Simulation summary

W3Zn2CdGe6 in Fmmm | PET-OMAD-S (machine-learned potential) | volume per atom: 15.6 Å³/atom
GaP in No. 36 | PET-OMAD-S (machine-learned potential) | bulk modulus: 77 GPa [lab value: GaP (F-43m): bulk modulus 88.2 GPa (300 K, from measured elastic constants)]
Ba$_{2}$LaTaSe$_{6}$ in No. 148 | optB86b-vdW (remark: doubtful: it includes the strain energy of another functional's geometry) | formation energy: -1.56 eV per atom
Ba$_{2}$N$_{2}$Cl in No. 15 | SG4 (remark: doubtful: it includes the strain energy of another functional's geometry) | formation energy: -1.26 eV per atom
Fe$_{2}$Rh in No. 227 | SevenNet-l3i5 (machine-learned potential) | volume per atom: 12.3 Å³/atom
MoPtNi$_{2}$ in No. 139 | DFT-r2SCAN | lattice constant a: 3.743 Å | unit-cell edge length c: 7.344 Å | crystal density: 13.18 g/cm^3 | average nearest-neighbor distance: 2.622 Å
ordered In$_{0.75}$Al$_{0.25}$As$_{0.5}$Sb$_{0.5}$ in No. 42 | DFT-HSE06 (remark: doubtful: it includes the strain energy of another functional's geometry) | formation energy: -0.31 eV per atom
AlIn$_{2}$BNP$_{3}$ in No. 8 | MACE-MPA-0 (machine-learned potential) | formation energy: -0.16 eV per atom
ReFeCo in No. 156 | DFT-PBEsol | v$_{L}$ (polycrystal): 5.431 km/s | transverse wave speed c$_{T}$ in a polycrystalline solid: 2.878 km/s | Debye temperature Θ$_{D}$ from the average sound velocity: 417.0 K
SrHSBr in No. 186 | DFT-HSE06 | calculated min. direct gap: 5.182 eV
WTi in No. 131 | DFT-HSE06 | calculated bandgap: 0.00 eV
Ti$_{2}$Ni$_{3}$ in No. 12 | SevenNet-l3i5 (machine-learned potential) | G$_{VRH}$: 51.51 GPa | modulus of elasticity (Hill average): 142.6 GPa | isotropic Poisson ratio (VRH): 0.385 | v$_{L}$ (polycrystal): 6.247 km/s | transverse wave speed c$_{T}$ in a polycrystalline solid: 2.706 km/s | Debye temperature Θ$_{D}$ from the average sound velocity: 388.7 K
TiCu$_{2}$Ga in No. 225 | DFT-r2SCAN | crystal density: 7.666 g/cm^3 | average nearest-neighbor distance: 2.582 Å | lattice constant a: 5.963 Å | average distance from the Ga site to its 8 nearest neighbors: 2.582 Å
MgCdZnTe2Se in C2 | DFT-HSE06 | calculated min. direct gap: 2.116 eV
ZrVGe in No. 129 | optB86b-vdW | N(E) within ~0.2 eV of E$_{F}$: 0.469 states/eV per atom
LiNbO$_{2}$ in No. 160 | M06-SX | calculated min. direct gap: 2.756 eV
Nb$_{2}$Cr$_{3}$Co in No. 166 | HSE03 (remark: without LO-TO splitting) | highest optical phonon frequency at Γ: 362 1/cm
Ta$_{4}$AlGe in No. 97 | DFT-PBEsol | min. optical phonon freq. at Γ (imag. as negative): 93.63 1/cm
NiCuGa in No. 38 | PET-OMat-S (machine-learned potential) | G$_{VRH}$: 44.45 GPa | modulus of elasticity (Hill average): 117.3 GPa | isotropic Poisson ratio (VRH): 0.320 | v$_{L}$ (polycrystal): 4.773 km/s | transverse wave speed c$_{T}$ in a polycrystalline solid: 2.458 km/s | Debye temperature Θ$_{D}$ from the average sound velocity: 336.5 K
GaAlB2N4 in R3m, at 3 GPa | DFT-HSE06 | calculated bandgap: 3.99 eV
ordered In$_{0.25}$Ga$_{0.25}$Al$_{0.5}$N in No. 111, biaxially strained by -1% in the (001) plane | vdW-DF | volume per atom: 12.5 Å³/atom
CaY$_{2}$O$_{4}$ in No. 227 | DFT-r2SCAN (remark: without LO-TO splitting) | highest optical phonon frequency at Γ: 560 1/cm
BaCu$_{2}$BP in No. 107, keeping the BaIr$_{2}$BP lattice | DFT (LDA) | N(E) within ~0.2 eV of E$_{F}$: 0.441 states/eV per atom
Ti$_{2}$V$_{2}$N$_{3}$ in No. 12 | DFT-r2SCAN | volume per atom: 10.1 Å³/atom
K$_{2}$GeAs$_{2}$ in No. 72 | PBEsol+D3(BJ) | volume per atom: 28.6 Å³/atom [lab value: volume 30.58 Å³/atom (diffraction)]
CaHe$_{2}$TiF$_{6}$ in No. 225 | DFT-HSE06 | calculated min. direct gap: 7.056 eV
TaPt in No. 129, biaxially strained by -3% in the (100) plane | MS-B86bl | N(E) within ~0.2 eV of E$_{F}$: 0.510 states/eV per atom | mean magnitude of the group velocity on the Fermi surface: 5.250 10⁵ m/s | strain energy: 23.39 meV atom⁻¹ | average in-plane stress (tensile positive): -7.257 GPa
MnNiGa in No. 194 | DFT-r2SCAN (remark: without LO-TO splitting) | highest optical phonon frequency at Γ: 296 1/cm
ordered TaMo$_{0.5}$W$_{1.5}$ in No. 65 | MACE-MPA-0 (machine-learned potential) | G$_{VRH}$: 113.3 GPa | modulus of elasticity (Hill average): 304.1 GPa | isotropic Poisson ratio (VRH): 0.342 | v$_{L}$ (polycrystal): 5.304 km/s | transverse wave speed c$_{T}$ in a polycrystalline solid: 2.600 km/s | Debye temperature Θ$_{D}$ from the average sound velocity: 340.3 K
N$_{3}$Cl in No. 36, under an applied pressure of 8 GPa | HSE06+D3 | distance from chlorine to the furthest atom in its first coordination sphere: 1.707 Å | ΔV/V$_{0}$: -30.34 %
Hf2NbGe in P4/mmm | DFT-r2SCAN | N(E) within ~0.2 eV of E$_{F}$: 0.672 states/eV per atom | mean magnitude of the group velocity on the Fermi surface: 3.732 10⁵ m/s | free-carrier plasma energy averaged over all directions: 4.122 eV | ħω_p,ab: 4.315 eV | direction-averaged resistivity scaling figure of merit (ρ$_{0λ}$): 12.39 10⁻¹⁶ Ω m² | ρλ perpendicular to the c-axis: 10.90 10⁻¹⁶ Ω m²
tetragonal SrZrO$_{3}$ in No. 140 | DFT-PBEsol | highest Gamma-point phonon wavenumber of the calculated cell: 797.7 1/cm